Simulation summary

Within DFT (PBE), Co<sub>2</sub>Ni<sub>2</sub>SiGe (P3m1, No. 156) is found to have a theoretical band gap of 0.0 eV. manganese metagermanate (R3, No. 146) (lattice parameters set to MnSnO<sub>3</sub> values) was studied in DFT (PBEsol), where its theoretical band gap equals 0.0 eV. ordered ZnSe<sub>0.5</sub>Te<sub>0.5</sub> (P3m1, No. 156) (+1.5% (11-20) biaxial strain) was studied in DFT-LDA, where its theoretical band gap equals 0.3 eV. When unstrained ZnSe0.5Te0.5 (alloy, F-43m) is measured, the band gap is 2.3 eV. NiZnSe<sub>2</sub> (R-3m, No. 166) was studied in r2SCAN meta-GGA, where its theoretical band gap equals 0.0 eV. VCuCl<sub>2</sub>F (C2/m, No. 12) (under an applied pressure of 3 GPa) was studied in BLYP, where its theoretical band gap equals 0.5 eV. Within GW (G₀W₀@PBE), magnesium silicon nitride (R3m, No. 160) is found to have a theoretical band gap of 3.2 eV. Experimentally, MgSiN2 (wurtzite-type superstructure, orthorhombic, Pna21) has a band gap of 5.6 eV (powder, X-ray absorption and emission spectroscopy). BNT (R3, No. 146) (+0.8% uniaxial strain parallel to [0001]) was studied in HSE06 hybrid DFT, where its theoretical band gap equals 4.1 eV. Experiment gives unstrained Bi0.5Na0.5TiO3 (rhombohedral perovskite, R3c) a band gap of 3.07 eV (powder, UV-vis absorption). Fe3CoPd3 (Cm) (on the lattice of Fe3CoNi3) was studied in DFT-LDA, where its theoretical band gap equals 0.0 eV. Within HSE06 hybrid DFT, tungsten(IV) sulfide (P6<sub>3</sub>/mmc, No. 194) (+1.2% (0001) biaxial strain) is found to have a theoretical band gap of 1.4 eV. In experiments on unstrained WS2 (P63/mmc), the band gap is 1.49 eV (scanning tunnelling spectroscopy). CuAu-I Al<sub>0.5</sub>In<sub>0.5</sub>As (+1.6% uniaxial strain parallel to [110]) was studied in GW (G₀W₀@PBE), where its theoretical band gap equals 1.1 eV. ordered W<sub>0.5</sub>Mo<sub>0.5</sub>S<sub>2</sub> (P-6m2, No. 187) (under an applied pressure of 4 GPa) was studied in GFN1-xTB (tight binding), where its theoretical band gap equals 1.2 eV. Measurements on W0.5Mo0.5S2 (alloy, P63/mmc) at ambient pressure find a band gap of 1.4 eV (photoluminescence at ambient conditions). Within DFT (PBEsol), KBiTi<sub>2</sub>O<sub>6</sub> (Amm2, No. 38) is found to have a theoretical band gap of 2.4 eV. In experiments on K0.5Bi0.5TiO3 (alloy, P4mm), the optical gap is 3.01 eV (ceramic, direct, UV-visible). A sheet of WMo2S4TeSe was studied in DFT (PBEsol), where its theoretical band gap equals 1.7 eV. HfSSe (C2/m, No. 12) (sheared by +2.4% between the [010] and [100] axes) was studied in HSE06@PBE, where its theoretical band gap equals 1.1 eV. TaWSi2C4 (P3m1) (-0.8% biaxial strain in the (0001) plane) was studied in r2SCAN meta-GGA, where its theoretical band gap equals 0.0 eV. Within rev-vdW-DF2, Mn<sub>2</sub>P<sub>2</sub>S<sub>3</sub>Se<sub>3</sub> (R3, No. 146) (+3% (0001) biaxial strain, out-of-plane dimension fixed) is found to have a theoretical band gap of 0.9 eV. Within vdW-DF2, VReS3Te (P3m1, no. 156) (with the lattice vectors of WReS3Te) is found to have a theoretical band gap of 0.0 eV. Within GW (G₀W₀@PBE), Sc<sub>2</sub>GeSiO<sub>7</sub> (Cm, No. 8) is found to have a theoretical band gap of 7.1 eV. Within GFN1-xTB (tight binding), HfTi3O8 (C2/m) (+2% biaxial strain in the (100) plane, other dimensions held) is found to have a theoretical band gap of 1.4 eV. Within HSE03, wurtzite cadmium monoxide (P6<sub>3</sub>mc, No. 186) is found to have a theoretical band gap of 0.9 eV. As measured, CdO (Fm-3m) has an optical gap of 2.5 eV (direct). An atomically thin sheet of indium oxide chloride was studied in PBE+D3(BJ), where its theoretical band gap equals 2.6 eV. PdAg (P-6m2, No. 187) was studied in revPBE, where its theoretical band gap equals 0.0 eV. Within HSE06 hybrid DFT, ScZnAlO4 (R3m) (+2% biaxial strain in the (0001) plane) is found to have a theoretical band gap of 5.1 eV. Within HSE06@PBE, KNaTe (Pnma, No. 62) is found to have a theoretical band gap of 2.9 eV.